* tetragonal V$_4$Mo$_3$Al [No. 123]: DFT (r2SCAN) modulus of elasticity in shear 70 GPa, elastic modulus 189 GPa
* trigonal SrHf$_2$N$_3$ [No. 164]: DFT (r2SCAN) modulus of elasticity in shear 142 GPa, elastic modulus 343 GPa
* half-Heusler lanthanum platinum bismuthide: DFT (PBEsol) modulus of elasticity in shear 37 GPa, elastic modulus 97 GPa
* trigonal HfZr$_2$Mn$_9$ [No. 156]: DFT (r2SCAN) modulus of elasticity in shear 74 GPa, elastic modulus 169 GPa
* orthorhombic K$_2$PdAs$_2$ [No. 63]: r2SCAN+rVV10 modulus of elasticity in shear 14 GPa, elastic modulus 35 GPa
* rhombohedral ordered Hf$_{1.5}$Zr$_{0.5}$C [No. 166]: DFT (r2SCAN) modulus of elasticity in shear 67 GPa, elastic modulus 172 GPa
* HfIrGa [P-62m]: DFT (r2SCAN) modulus of elasticity in shear 82 GPa, elastic modulus 215 GPa
* monoclinic Cu$_2$Al$_2$Se$_3$S [No. 5]: DFT (r2SCAN) modulus of elasticity in shear 33 GPa, elastic modulus 87 GPa
* orthorhombic Y$_3$SbO$_7$ [No. 63]: DFT (r2SCAN) modulus of elasticity in shear 96 GPa, elastic modulus 242 GPa
* Ti2AlC MAX phase [P63/mmc]: DFT (r2SCAN) modulus of elasticity in shear 124 GPa, elastic modulus 290 GPa [experiment: shear modulus 116 GPa (ceramic), Young's modulus 277 GPa (polycrystal, ultrasonic speeds of sound)]
* tetragonal CaPt$_4$Ga$_2$ [No. 136]: DFT (PBEsol) modulus of elasticity in shear 53 GPa, elastic modulus 145 GPa
* monoclinic Ba$_4$Pd [No. 10]: DFT (r2SCAN) modulus of elasticity in shear 5 GPa, elastic modulus 12 GPa
* orthorhombic Zr$_3$PbO [No. 63]: DFT (r2SCAN) modulus of elasticity in shear 43 GPa, elastic modulus 117 GPa
* C40 niobium disilicide: r2SCAN+rVV10 modulus of elasticity in shear 154 GPa, elastic modulus 363 GPa [experiment: shear modulus 153.2 GPa (single crystal, resonant ultrasound spectroscopy), Young's modulus 362 GPa]
* orthorhombic MgBe$_2$Te$_3$ [No. 36]: r2SCAN+rVV10 modulus of elasticity in shear 27 GPa, elastic modulus 69 GPa
* triclinic C$_5$H$_7$ON$_3$S·3H$_2$O [No. 2]: r2SCAN+rVV10 modulus of elasticity in shear 6 GPa, elastic modulus 17 GPa
* hexagonal Ti$_3$V$_2$Si$_3$ [No. 193]: DFT (PBEsol) modulus of elasticity in shear 94 GPa, elastic modulus 239 GPa
* AgCuIn2S4 [I-4]: r2SCAN+rVV10 modulus of elasticity in shear 19 GPa, elastic modulus 53 GPa
* tetragonal TiNiIr$_2$ [No. 123]: DFT (r2SCAN) modulus of elasticity in shear 155 GPa, elastic modulus 394 GPa
* monoclinic Zr$_5$N$_6$ [No. 12]: DFT-LDA modulus of elasticity in shear 155 GPa, elastic modulus 381 GPa
* monoclinic KTa(PO$_4$)$_2$ [No. 12]: r2SCAN+rVV10 modulus of elasticity in shear 29 GPa, elastic modulus 69 GPa
* tetragonal Li$_4$TaO$_5$ [No. 87]: DFT (PBEsol) modulus of elasticity in shear 60 GPa, elastic modulus 149 GPa
* monoclinic Mg$_7$Al$_{22}$O$_{40}$ [No. 8]: DFT (r2SCAN) modulus of elasticity in shear 112 GPa, elastic modulus 284 GPa
* orthorhombic MgP$_2$ [No. 33]: DFT (r2SCAN) modulus of elasticity in shear 25 GPa, elastic modulus 65 GPa